H3 K1 Mn1 in Pm3̄m, spins ferromagnetic; PBEsol; cell volume per atom: 10.9 Å³ per atom
C2 Si1 Sn1 in P6̄m2; r2SCAN+rVV10; elastic stiffness c33: 28.27 GPa; elastic stiffness c44: 7.03 GPa; polycrystalline Poisson's ratio ν (Hill average): 0.291
Al2AsSb in R3m, +2% uniaxial strain along [11-20]; PBE (remark: without LO-TO splitting); highest phonon wavenumber at q = 0 (without LO–TO splitting): 344 cm-1
Al1 Ga4 P2 Sb3 in R3m; LDA; ΔHf: -0.17 eV/atom
chalcopyrite AgAlSe2 in I-42d, on the lattice of AgGaSe2; LDA (remark: without LO-TO splitting); highest phonon wavenumber at q = 0 (without LO–TO splitting): 359 cm-1
Ge1 Hf2 Si1 Te2 in P4̄m2, +3% biaxial strain in the (001) plane; PET-MAD-S 1.6 (machine-learned potential) (remark: doubtful: it relaxed to a cell whose proportions differ from the given one's by over 8%); cell volume per atom: 23.2 Å³ per atom
Hf1 Mo2 Ti1 W2 in Imm2; LDA (remark: doubtful: it includes the strain energy of another functional's geometry); ΔHf: -0.06 eV/atom
BiAlSb2Te6 in R3m, +0.8% biaxial strain in the (0001) plane; r2SCAN+D3(BJ); E_strain: 0.942 meV per atom; mean in-plane stress σ∥ (positive = tensile): 0.591 GPa
Cd7 Pt3 in Im3̄m; PET-OMAD-S (machine-learned potential); cell volume per atom: 20.6 Å³ per atom
Pb2SSe in R3m; LDA; directionally averaged hole effective mass (harmonic mean): 0.508 m₀
PtO₂ (platinum(IV) oxide) in Fm3̄m; PBE; ΔHf: -0.04 eV/atom [experimental value: PtO2 (phase not stated): formation enthalpy = -133.98 kJ/mol (298 K)]
Cl6 Cs1 K1 Sn1 in F4̄3m, -1.6% uniaxial strain along [001]; PBE (remark: doubtful); directionally averaged hole effective mass (harmonic mean): 1.872 m₀
Al3 As2 Ga1 P2 in Pm, +2.4% uniaxial strain along [001], other dimensions held; PBEsol (remark: without LO-TO splitting); highest phonon wavenumber at q = 0 (without LO–TO splitting): 400 cm-1
proustite (silver thioarsenite); r²SCAN; computed Eg^dir: 1.692 eV [experimental value: smallest direct gap = 2.17 eV (optical absorption)]
Cu3 In1 O2 in P2, +2.4% uniaxial strain along [100]; PBE (remark: doubtful); a-axis lattice constant: 4.762 Å; shortest In nearest-neighbour distance: 2.408 Å; distance from In to its farthest first-shell neighbor: 2.570 Å
Ge1 O4 Ti1 in Cmmm, on the lattice of GeSiO4; mBJ; computed band-gap energy: 2.84 eV
Co2PdNi2 in R-3m, at 5 GPa; PBEsol; volumetric strain: -2.144 %
S1 Se1 Sn2 in Pmn2₁, at 1.5 GPa; rVV10; computed band-gap energy: 0.58 eV
Cs2 Fe2 O13 Ta4 in C2/m; r²SCAN; highest spin moment of any atom: 3.640 μ_B
Mg5 O6 Zn1 in P31m, +3% biaxial strain in the (10-10) plane; GLLB-SC (remark: doubtful); directionally averaged hole effective mass (harmonic mean): 1.528 m₀
Cd1 Fe1 O4 Sr2 in I4/mmm, -2.4% biaxial strain in the (100) plane; PBEsol; computed band-gap energy: 0.00 eV
matlockite (PbFCl) in P4/nmm, -0.75% biaxial strain in the (001) plane; LDA; softest optical mode frequency at q = 0 (negative if unstable): 57.39 cm-1
SrAg4AsSb in R3m, -1.6% uniaxial strain along [0001]; r2SCAN+rVV10; mean density of states in a window of roughly ±0.2 eV centred on EF: 0.123 states/eV per atom
alpha-molybdenum monoboride; r²SCAN; cell volume per atom: 10.3 Å³ per atom [experimental value: volume = 10.23 Å³/atom (diffraction)]